1. BaAuInO4 [P21/c]: the learned potential PET-MAD, at its own relaxed structure and not DFT's MLIP-relaxed volume 15.55 Å3/atom, formation energy ΔE_f with structures relaxed and evaluated by a machine-learned interatomic potential -1.638 eV/atom, ΔE_MLIP vs. competing phases (all phases MLIP-relaxed) 63 meV/atom
2. tetragonal indium(II) oxide [I4/mmm]: the learned potential PET-MAD, at its own relaxed structure and not DFT's MLIP-relaxed volume 18.42 Å3/atom, formation energy ΔE_f with structures relaxed and evaluated by a machine-learned interatomic potential -1.498 eV/atom, ΔE_MLIP vs. competing phases (all phases MLIP-relaxed) 48 meV/atom
3. monoclinic CuMoO₃ [P2₁/c]: the learned potential PET-MAD, at its own relaxed structure and not DFT's MLIP-relaxed volume 11.02 Å3/atom, formation energy ΔE_f with structures relaxed and evaluated by a machine-learned interatomic potential -1.554 eV/atom, ΔE_MLIP vs. competing phases (all phases MLIP-relaxed) 102 meV/atom
4. triclinic YC₃N₅ [P-1]: the learned potential PET-MAD, at its own relaxed structure and not DFT's MLIP-relaxed volume 10.15 Å3/atom, formation energy ΔE_f with structures relaxed and evaluated by a machine-learned interatomic potential -0.500 eV/atom, ΔE_MLIP vs. competing phases (all phases MLIP-relaxed) 82 meV/atom
5. orthorhombic Ca₃Rh₂Si₂ [Pbcm]: the learned potential PET-MAD, at its own relaxed structure and not DFT's MLIP-relaxed volume 20.89 Å3/atom, formation energy ΔE_f with structures relaxed and evaluated by a machine-learned interatomic potential -0.800 eV/atom, ΔE_MLIP vs. competing phases (all phases MLIP-relaxed) -7 meV/atom
6. Ir3Si4 [Pnma]: the learned potential PET-MAD, at its own relaxed structure and not DFT's MLIP-relaxed volume 14.51 Å3/atom, formation energy ΔE_f with structures relaxed and evaluated by a machine-learned interatomic potential -0.708 eV/atom, ΔE_MLIP vs. competing phases (all phases MLIP-relaxed) -9 meV/atom
7. orthorhombic TaCoB₂ [Pnma]: the learned potential PET-OMATPES, at its own relaxed structure and not DFT's MLIP-relaxed volume 9.40 Å3/atom, formation energy ΔE_f with structures relaxed and evaluated by a machine-learned interatomic potential -0.622 eV/atom, ΔE_MLIP vs. competing phases (all phases MLIP-relaxed) 17 meV/atom
8. As2S3 [Pc]: the learned potential PET-MAD, at its own relaxed structure and not DFT's MLIP-relaxed volume 27.98 Å3/atom, formation energy ΔE_f with structures relaxed and evaluated by a machine-learned interatomic potential -0.138 eV/atom, ΔE_MLIP vs. competing phases (all phases MLIP-relaxed) 21 meV/atom; vs measured: As2S3 (P21/c): volume = 23.14 Å³/atom (diffraction); As2S3 (phase not stated): formation enthalpy = -20 kcal/mol, or -0.173 eV/atom (298 K)
9. Pd3AgGe [P4/mbm]: the learned potential PET-MAD, at its own relaxed structure and not DFT's MLIP-relaxed volume 16.02 Å3/atom, formation energy ΔE_f with structures relaxed and evaluated by a machine-learned interatomic potential -0.298 eV/atom, ΔE_MLIP vs. competing phases (all phases MLIP-relaxed) 66 meV/atom
10. orthorhombic BeSnN₂ [Pmc2₁]: the learned potential PET-MAD, at its own relaxed structure and not DFT's MLIP-relaxed volume 11.04 Å3/atom, formation energy ΔE_f with structures relaxed and evaluated by a machine-learned interatomic potential -0.446 eV/atom, ΔE_MLIP vs. competing phases (all phases MLIP-relaxed) 66 meV/atom
11. orthorhombic NbAl [Cmmm]: the learned potential PET-MAD, at its own relaxed structure and not DFT's MLIP-relaxed volume 16.61 Å3/atom, formation energy ΔE_f with structures relaxed and evaluated by a machine-learned interatomic potential -0.340 eV/atom, ΔE_MLIP vs. competing phases (all phases MLIP-relaxed) 55 meV/atom
12. hexagonal tungsten diphosphide [P6₃/mmc]: the learned potential PET-MAD, at its own relaxed structure and not DFT's MLIP-relaxed volume 16.49 Å3/atom, formation energy ΔE_f with structures relaxed and evaluated by a machine-learned interatomic potential -0.403 eV/atom, ΔE_MLIP vs. competing phases (all phases MLIP-relaxed) -26 meV/atom; vs measured: WP2 (Cmc21): volume = 14.64 Å³/atom (diffraction)